In the lab, ZnS (P63mc) shows a volume of 19.81 Å³/atom (diffraction). PBE gives wurtzite zinc sulphide a V/N of 20.1 Å3/atom. SevenNet-l3i5 (machine-learned potential) predicts that SnGe2Te3 (space group Cm) has a V/N of 30.3 Å3/atom. PBE gives tetragonal Pb4SnS4Se (space group I4mm) a V/N of 27.5 Å3/atom. Measurements on MoB2 (P6/mmm) find a volume of 8.27 Å³/atom (diffraction). PBEsol predicts that α-molybdenum diboride has a V/N of 8.6 Å3/atom. As measured, SiC (P63mc) has a volume of 10.34 Å³/atom (diffraction). PBEsol predicts that 2H-silicon carbide (space group P63mc) has a V/N of 10.4 Å3/atom. r²SCAN gives orthorhombic In2Ga2SbP3 (space group Cmm2) a V/N of 25.0 Å3/atom. SevenNet-0 (machine-learned potential) gives triclinic Y4TiNi3O12 (space group P-1) a V/N of 11.3 Å3/atom. r²SCAN gives tetragonal niobium phosphide (space group I41md) a V/N of 16.0 Å3/atom. r²SCAN gives monoclinic ordered Sc0.75Al0.25N (space group C2/m) a V/N of 10.6 Å3/atom. PET-OMat-S (machine-learned potential) gives orthorhombic TiWTa4Al18 (space group Cmmm) a V/N of 15.8 Å3/atom. r²SCAN predicts that hexagonal ScTlS2 (space group P63/mmc) has a V/N of 23.2 Å3/atom. PET-OMAD-S (machine-learned potential) gives Ti3MoN2 (space group C2) a V/N of 12.1 Å3/atom. PBE gives trigonal Si3Ge2Sn (space group P3m1) a V/N of 23.9 Å3/atom. revPBE gives monoclinic Al2Ga6PAs7 (space group Cm) a V/N of 24.0 Å3/atom. Experiment gives CdTe (F-43m) a volume of 34.01 Å³/atom (diffraction). LDA gives cadmium telluride a V/N of 33.1 Å3/atom. SevenNet-0 (machine-learned potential) predicts that HfZrO4 (space group P21/m) has a V/N of 11.5 Å3/atom.